Computed values

r2SCAN meta-GGA run on TlAlTe2 (I4/mcm) finished: formation energy from the elements = -0.57 eV per atom
GGA-PBEsol run on Ba2V5O9 (P4/mmm) finished: formation energy from the elements = -2.58 eV per atom
r2SCAN+rVV10 run on Sr3Sb2O (Cmcm) finished: formation energy from the elements = -1.72 eV per atom
r2SCAN meta-GGA run on Cr2V3O12 (Pbcn) finished: formation energy from the elements = -2.22 eV per atom
r2SCAN meta-GGA run on In2Ru (Fm-3m) finished: formation energy from the elements = 0.03 eV per atom
r2SCAN+rVV10 run on tetratin triphosphide (R-3m) finished: formation energy from the elements = -0.05 eV per atom
r2SCANh run on chalcopyrite copper gallium diselenide (I-42d) finished: formation energy from the elements = -0.63 eV per atom; vs experimental value: formation enthalpy -316.6 kJ/mol
r2SCAN+rVV10 run on GdB (R-3m) finished: formation energy from the elements = -0.41 eV per atom
r2SCAN+rVV10 run on NaCl-type magnesium telluride finished: formation energy from the elements = -0.99 eV per atom; vs experimental value: MgTe (P63mc): formation enthalpy -208 kJ/mol, or -1.08 eV/atom (powder, tabulated experimental enthalpy)
r2SCAN meta-GGA run on Sc2InS (R-3m) finished: formation energy from the elements = -1.32 eV per atom
r2SCAN meta-GGA run on Chevrel Mo6LiSe8 finished: formation energy from the elements = -0.69 eV per atom
r2SCAN+rVV10 run on Ti3Sc5N8 (R-3m) finished: formation energy from the elements = -2.17 eV per atom
r2SCAN meta-GGA run on Hf4ZrC4 (I4/m) finished: formation energy from the elements = -0.98 eV per atom
revTPSS run on Ni3N (P6322) finished: formation energy from the elements = 0.09 eV per atom
r2SCAN+D4 run on ordered MoTe0.5Se1.5 (Cmce) finished: formation energy from the elements = -0.64 eV per atom
r2SCAN meta-GGA run on GaCaLiN2 (P21/c) finished: formation energy from the elements = -0.87 eV per atom
r2SCAN meta-GGA run on ZnIr2Ta (I4/mmm) finished: formation energy from the elements = -0.64 eV per atom
r2SCAN meta-GGA run on HgCuF5 (C2/m) finished: formation energy from the elements = -1.63 eV per atom
r2SCAN meta-GGA run on Tl2SiSe3 (P-1) finished: formation energy from the elements = -0.57 eV per atom
r2SCAN meta-GGA run on GaZnAsS (Pmn21) finished: formation energy from the elements = -0.68 eV per atom
r2SCAN+rVV10 run on ordered Cs1.875Rb0.125TaI6 (F-43m) finished: formation energy from the elements = -1.13 eV per atom
r2SCAN meta-GGA run on Ta2S (Pbcm) finished: formation energy from the elements = -0.71 eV per atom
r2SCAN+rVV10 run on CoDyB (P4/nmm) finished: formation energy from the elements = -0.48 eV per atom
r2SCAN meta-GGA run on alpha-zinc pyrovanadate (C2/c) finished: formation energy from the elements = -2.24 eV per atom
r2SCAN meta-GGA run on RhYSi2 (Cmcm) finished: formation energy from the elements = -0.99 eV per atom
GGA-PBEsol run on InPd (Pm-3m) finished: formation energy from the elements = -0.53 eV per atom; vs experimental value: formation enthalpy -122.8 kJ/mol, or -0.6364 eV/atom (powder, 320 K, liquid-tin solution calorimetry)
r2SCAN meta-GGA run on Au2BaO4 (I41/a) finished: formation energy from the elements = -1.22 eV per atom
r2SCAN meta-GGA run on Ni2LaCaSi2 (P-3m1) finished: formation energy from the elements = -0.61 eV per atom
r2SCAN+rVV10 run on CdGeI4 (C2/m) finished: formation energy from the elements = -0.50 eV per atom
r2SCAN meta-GGA run on Nb3C2 (Immm) finished: formation energy from the elements = -0.63 eV per atom
r2SCAN meta-GGA run on NaTl3Se4 (P4/mcc) finished: formation energy from the elements = -0.52 eV per atom
r2SCAN+rVV10 run on Rb2ZrTe3 (P21/c) finished: formation energy from the elements = -1.22 eV per atom